Simulation summary

crystal, space group, case, method, atomic volume [Å³/atom], experimental value
ZrTiC2, C2/m, -, r2SCAN+rVV10, 11.6, -
InAlNAs, Pmm2, -, optB88-vdW, 19.2, -
SnReO5, I4mm, at 1.5 GPa, GGA-PBE, 17.7, -
BeZn3Te4, R3m, -, r²SCAN, 27.1, -
MnCoNi6, R-3m, at 16 GPa, PET-OMat-S (machine-learned potential), 10.2, -
LaIn3, Pm-3m, -, PBE+SOC, 27.5, -
CuSe, P42/mmc, -, GGA-PBE, 21.7, CuSe (P63/mmc): volume 19.31 Å³/atom (diffraction)
Fe5Co3Ni2, Cmmm, +1% biaxial strain in the (001) plane, SevenNet-l3i5 (machine-learned potential), 11.3, -
K2AlBZrO6, R3m, -, MACE-MPA-0 (machine-learned potential), 14.8, -
Al, Fm-3m, -, CHGNet 0.3.0 (machine-learned potential), 16.5, volume 16.41 Å³/atom (diffraction)
Au2NaClBr2, P3m1, at 0.5 GPa, GGA-PBE, 24.1, -
In5AlN6, R3, -, GGA-PBEsol, 14.5, -